At the r2SCAN level, Sr3Cu2In4 (space group C2/m) shows an E_form of -0.39 eV per atom. According to r2SCAN, a neutral Hf vacancy in HfSb2 (space group P4/nmm) (24-atom cell) has a mean outward relaxation of the nearest neighbours around the defect of 0.017 Å and a max. displacement of host atoms of 0.102 Å. At the HSE06 level, silver aluminium diselenide (space group P3m1) shows a calculated largest E_g near the Fermi energy of 1.881 eV and a calculated E_LUMO − E_HOMO of 1.881 eV. Experimentally, AgAlSe2 (I-42d) has a band gap of 2.55 eV. At the PBEsol level, Cr3Ge (space group Pm-3n) shows a density of electronic states g(E) within roughly 0.4 eV on either side of the Fermi level of 0.756 states/eV per atom. According to PBEsol, La6AsP2Te3 (space group P-1) has a density of electronic states g(E) within roughly 0.4 eV on either side of the Fermi level of 0.413 states/eV per atom. According to r2SCAN, TiNbAu8 (space group P4/m) has a mass per unit volume of 16.53 g/cc, an average nearest-neighbor distance ⟨d_NN⟩ of 2.836 Å, an a of 6.556 Å, a lattice constant c of 4.013 Å, an average distance d_avg from Ti to the 12 nearest atoms of 2.879 Å and an average distance d_avg from Nb to the 12 nearest atoms of 2.893 Å. At the PBEsol level, Rh3Cu5 (space group Cmmm) shows a density of electronic states g(E) within roughly 0.4 eV on either side of the Fermi level of 1.118 states/eV per atom, a spin polarization ratio near the Fermi energy of -7.22 % and a largest local magnetic moment (spin contribution) of 0.417 Bohr magnetons. At the r2SCAN level, a neutral tungsten-on-chromium antisite defect in Ta4WCr (space group P4/mmm) (24-atom supercell, referenced to the pure elements) shows a defect formation energy of -0.39 eV. At the PBEsol+DMFT level, MnI2O6 (space group P2_1) (remark: not the ground state) shows a largest local d moment surviving at long times in the paramagnet of 4.819 Bohr magnetons and a largest instantaneous d-shell magnetic moment of 4.838 Bohr magnetons. At the PET-MAD-S 1.6 (machine-learned potential) level, substitutional hafnium on the lanthanum site in LaPd2Sb2 (space group Cmme) (substitution level 1/6) shows a substitution energy E_sub of 3.62 eV. According to HLE17, Ga4NP2As(11-20) surface (space group P3m1) (film 3.7 angstroms in thickness) has an IP of 6.83 eV. According to HSE06, Zr2Pt2Ga(010) surface (space group C2/c) (film 11.2 angstroms in thickness) has a density of electronic states g(E) within roughly 0.2 eV on either side of the Fermi level of 0.567 states/eV per atom. At the BEEF-vdW level, Ni6SbTe2(100) surface (space group I4mm) (film 3.8 angstroms in thickness) shows a WF of 4.67 eV. At the HSE06 level, a thin film exposing the (110) face of Zr4FeAg (roughly 9 Å in thickness, outermost Zr sites occupied by Ta) (remark: doubtful: this k-mesh is coarse for a metal) shows a WF of 3.81 eV. According to optB86b-vdW, a neutral native phosphorus interstitial in GaAl2N2P (space group P3m1) (24-site supercell) has a density of electronic states g(E) within roughly 0.4 eV on either side of the Fermi level of 0.085 states/eV per atom. According to r2SCAN, substitutional gallium on the silicon site in Ge5Si (space group P31m) (substitution level 1/6) has an a of 6.874 Å, a lattice constant c of 6.552 Å, an average of the 4 shortest interatomic distances from the doping site of 2.428 Å and a change in cell volume per atom of 0.338 %.